Calculations on ordered AlSb₀.₅As₀.₅ (space group R3m) with HSE06@PBE yield a calculated minimum direct band gap of 0.958 eV.
With GFN1-xTB (tight binding), we obtain for In4AsN3 (space group P-43m) (+2.25% uniaxial strain along [111], other dimensions held) (remark: without LO-TO splitting) a highest-frequency Γ mode without LO–TO splitting of 403 1/cm.
With hybrid DFT (HSE06), we obtain for MoHfLi₂O₆ (space group R3) (-0.8% biaxial strain in the (0001) plane) a calculated minimum direct band gap of 4.564 eV.
Calculations on WZrC₂ (space group P6̄m2) (-1% biaxial strain in the (0001) plane) with DFT (PBE) yield a cell volume per atom of 12 Å³ per atom.
With SevenNet-0 (machine-learned potential), we obtain for Sn₈Cu₅Au₃ (space group P3̄m1) a cell volume per atom of 21 Å³ per atom.
With DFT (PBEsol), we obtain for Cu2InGaO4 (space group P-3m1) (+1.12% shear strain between [1-100] and [0001]) a minimum optical phonon frequency ω_min at the Γ point (imaginary modes negative) of 41.05 1/cm.
With DFT (r2SCAN), we obtain for CuMgNF (space group P3m1) a density of states N(E) averaged over approximately EF ± 0.2 eV of 1.110 states/eV per atom and an average Fermi velocity of 1.261 10⁵ m/s.
With DFT (LDA), we obtain for Co₅La (space group Cccm) a cell volume per atom of 13 Å³ per atom. In the lab, Co5La (P6/mmm) shows a volume of 14.96 Å³/atom (diffraction).
With DFT (PBE), we obtain for ordered Sn₀.₁₂₅Si₀.₈₇₅C (space group Pm) a static relative permittivity of 11.
Calculations on ordered In₀.₇₅Ga₀.₂₅Se₀.₇₅S₀.₂₅ (space group P3m1) (+4.5% shear strain between [1-100] and [0001]) with r²SCAN+D3(BJ) yield a calculated minimum direct band gap of 0.924 eV.
Calculations on ordered BaHf₀.₅Zr₀.₅O₃ (space group P4/mmm) with DFT (r2SCAN) (remark: doubtful: it includes the strain energy of another functional's geometry) yield a heat of formation of -3.7 eV per atom.
Calculations on Ba2FeNbO6 (space group P4/mmm) (+1.6% biaxial strain in the (001) plane) with DFT (PBEsol) yield a cell volume per atom of 13 Å³ per atom.
Calculations on CuCo (space group P6̄m2) with DFT (PBEsol) yield a density of states N(E) averaged over approximately EF ± 0.2 eV of 1.052 states/eV per atom, an average Fermi velocity of 3.106 10⁵ m/s, a spin polarisation near the Fermi level of -67.72 % and a largest on-site spin moment of 1.618 μ_B.
Calculations on ordered PdSn₀.₅Si₀.₅ (space group Pmn2₁) with PET-MAD-S 1.6 (machine-learned potential) yield a heat of formation of -0.5 eV per atom.
With PBE+D3(BJ), we obtain for ruthenium(IV) sulfide (space group Pnnm) a total energy with respect to the pyrite-type structure of 44.34 meV atom⁻¹.
Calculations on anti-NiAs-type niobium(III) nitride (started as P63/mmc) with PET-MAD-S 1.6 (machine-learned potential) yield a heat of formation of -1.3 eV per atom. In the lab, NbN (ε, hexagonal, P63/mmc) shows a formation enthalpy of -234 kJ/mol.
With WC, we obtain for delafossite copper indium oxide (space group R3̄m) a cell volume per atom of 14 Å³ per atom. In experiments on it, the volume is 13.60 Å³/atom (diffraction).
Calculations on calcium nitride fluoride (space group P3̄m1) with PET-MAD-S 1.6+D3(BJ) (machine-learned potential) yield an elastic stiffness coefficient c44 of 15.97 GPa, a VRH Poisson's ratio of 0.301, a longitudinal wave speed cL in a polycrystal of 6.221 km s⁻¹, a polycrystalline transverse sound velocity of 3.317 km s⁻¹ and a ΘD (elastic) of 444.3 K.
Calculations on HfPb4Ge5 (space group I-4) with LAK yield a cell volume per atom of 34 Å³ per atom.
With SevenNet-0 (machine-learned potential), we obtain for Pb2SnSe3 (space group P-3m1) a cell volume per atom of 29 Å³ per atom.
Calculations on LiNa₅S₆ (space group Amm2) (+0.8% biaxial strain in the (010) plane) with HSE06@PBE yield a calculated electronic band gap of 1.7 eV.
With DFT (PBEsol), we obtain for ordered CuCl₀.₂₅I₀.₇₅ (space group Cm) an orientationally averaged effective hole mass (harmonic average) of 0.469 m0.
With DFT (LDA), we obtain for In₂Ba₃O₅F₂ (space group I4/mmm) (remark: doubtful: it includes the strain energy of another functional's geometry) a heat of formation of -2.9 eV per atom.
With DFT (PBEsol), we obtain for KTlCl2 (space group P-3m1) (on the lattice of KTlBr2) a minimum optical phonon frequency ω_min at the Γ point (imaginary modes negative) of 15.56 1/cm, a mean high-frequency relative permittivity of 3.007, a long-wavelength refractive index n∞ averaged over polarisation directions of 1.734 and a birefringence Δn (ne − no) of -0.017.